Computed values

Task: estimate the DFT (r2SCAN) result for AlHf4Ni (space group I422).
Answer: energy of formation -0.26 eV/atom

In the lab, MgTa2O6 (P42/mnm) shows an optical gap of 4.28 eV (at an unstated temperature, from the absorption edge in transmission, on a single crystal).
Task: estimate the DFT (PBEsol) result for MgTa2O6 (space group P42/mnm) (-3% biaxial strain in the (001) plane).
Answer: calculated smallest direct gap 3.194 eV

Q: What does HSE06+D3 give for InSiTe3 (space group P-31m) ((0001)-plane biaxial strain: +2.4%)?
A: The volume is 32.5 Å³/atom.

Task: estimate the DFT-LDA result for B4InNP4 (space group R3m).
Answer: energy of formation -0.40 eV/atom

Task: estimate the DFT-LDA result for C8PbSi7 (space group F-43m).
Answer: volume 11.0 Å³/atom

Q: What does PET-OMat-S+D3(BJ) (machine-learned potential) give for WSSe (space group P-3m1) (-2.4% biaxial strain in the (0001) plane, other dimensions held)?
A: The energy relative to the unstrained cell is 17.99 meV/atom and the mean in-plane stress, positive in tension is -6.717 GPa.

Q: What does DFT (r2SCAN) give for cubic BAs (space group F-43m) (-0.8% uniaxial strain along [110])?
A: The lowest optical phonon at the zone centre (negative if imaginary) is 699.5 cm⁻¹.

Q: What does DFT (r2SCAN) give for ordered Ba0.5Sr0.5AgAs (space group P-3m1)?
A: The bulk modulus is 53 GPa.